Computed values

PET-OMat-S (machine-learned potential) run on hexagonal Mo5Si3 finished: volume = 15 Å³ per atom; vs experiment: Mo5Si3 (I4/mcm): volume = 14.17 Å³/atom (diffraction)
r2SCAN run on hafnium tin sulfide (HfSnS4) (space group Cmmm), (001) in-plane biaxial strain of -0.8% finished: volume = 23 Å³ per atom